Calculated properties

DFT-r2SCAN predicts that La3InO3(001) (C2/m) (top layer La, then O) has a WF of 3.08 eV.
DFT-r2SCAN gives the (11-20) surface of Sr6Nb7O21 (R-3) (ending in O (out of SrNbO) over half a plane of O, SrNb (out of SrNbO) and O) a WF of 2.73 eV.
DFT-r2SCAN gives TiFe6Ge6(10-10) (P6/mmm) (top layer TiFe2Ge2, then 2 Ge) a WF of 4.24 eV.
DFT-r2SCAN gives Ca2PdAuAs2(10-10) (P-6m2) (top layer a half layer of Ca, then PdAs) a WF of 2.74 eV.
DFT-r2SCAN gives Hf3Fe2Si3(010) (Cmcm) (top layer 2 Hf, then 2 Si) a WF of 3.77 eV.
DFT-r2SCAN predicts that Nb3AlC(001) (Cmcm) (top layer Nb, then C) has a WF of 3.90 eV.
DFT-r2SCAN gives the (100) surface of Mg3HfRh4 (P4/mmm) (ending in Mg2Rh2 over MgHfRh2) a WF of 4.12 eV.
DFT-r2SCAN gives Gd2Re3B6(001) (C2/c) (top layer a half layer of Re, then Gd) a WF of 3.32 eV.
DFT-r2SCAN predicts that the (10-10) surface of Zr9Mo4O3 (P63/mmc) (ending in 2 Zr over 4 O) has a WF of 2.67 eV.
DFT-r2SCAN gives La2Y3Pd2(20-1) (C2/m) (top layer a half layer of La, then Y) a WF of 2.82 eV.
DFT-r2SCAN gives the (021) surface of CaVO3 (C2/m) (ending in 2 O over O) a WF of 4.05 eV.
DFT-r2SCAN predicts that the (210) surface of Sc2Rh5GaB2 (P4/mbm) (ending in Sc over Rh (out of Rh3Ga) and Sc) has a WF of 4.27 eV.
Measurements on the (110) surface of Au (Fm-3m) find a work function of 5.37 eV (fcc, (110) face). DFT-r2SCAN gives the (110) surface of Au (Fm-3m) (ending in half a plane of Au over Au) a WF of 5.01 eV.
DFT-r2SCAN predicts that HfCo6Ge6(0001) (P6/mmm) (top layer a half layer of Ge, then Ge) has a WF of 4.93 eV.
DFT-r2SCAN predicts that Rh3P2(100) (P-4m2) (top layer a half layer of RhP, then Rh2P) has a WF of 4.63 eV.
DFT-r2SCAN gives the (11-21) surface of CaCdSn (P-62m) (ending in half a plane of CdSn over Ca) a WF of 3.57 eV.
DFT-r2SCAN gives the (100) surface of Pd5SnP (P4/mmm) (ending in Pd2Sn over Pd3P) a WF of 4.30 eV.
r2SCAN+rVV10 predicts that Ba8As5Se(110) (I-4) (top layer a half layer of Se, then Ba) has a WF of 3.49 eV.
DFT-r2SCAN predicts that SrAu2(101) (Imma) (top layer Sr, then 2 Au) has a WF of 2.20 eV.
DFT-r2SCAN predicts that HfZr3N(001) (Pmn2_1) (top layer N, then HfZr3) has a WF of 4.30 eV.
DFT-r2SCAN predicts that LaPt2In(0001) (P6_3/mmc) (top layer a half layer of Pt, then La) has a WF of 3.52 eV.
DFT-r2SCAN gives ScPtSi(100) (Pnma) (top layer PtSi, then PtSi) a WF of 5.00 eV.
DFT-r2SCAN gives BaNi4O8(01-15) (R-3m) (top layer 2 O, then 2 Ni) a WF of 5.83 eV.
DFT-r2SCAN predicts that the (001) surface of Sr5Sn3 (I4/mcm) (ending in 2 Sr over SrSn2) has a WF of 2.86 eV.
DFT-r2SCAN gives the (101) surface of MgIn2Sn (P4mm) (ending in In over Sn) a WF of 3.96 eV.
DFT-r2SCAN gives B2 TaRu(111) (top layer Ru, then Ta) a WF of 4.56 eV.
DFT-r2SCAN predicts that the (110) surface of PrCrB4 (Pbam) (ending in PrB over B) has a WF of 2.98 eV.
DFT-r2SCAN gives A15-type V3Ge(100) (top layer V2Ge, then V) a WF of 4.45 eV.
DFT-r2SCAN gives V7Al45(001) (C2/m) (top layer 2 Al, then 3 Al) a WF of 4.25 eV.
DFT-r2SCAN predicts that CaIrIn2Ga2(101) (Pmma) (top layer Ca, then Ga) has a WF of 3.63 eV.
DFT-r2SCAN predicts that YRuGa3(110) (Pm-3m) (top layer YRuGa5, then 2 Ga) has a WF of 4.51 eV.
DFT-r2SCAN predicts that LaV2Al20(111) (Fd-3m) (top layer La, then 3 Al) has a WF of 3.45 eV.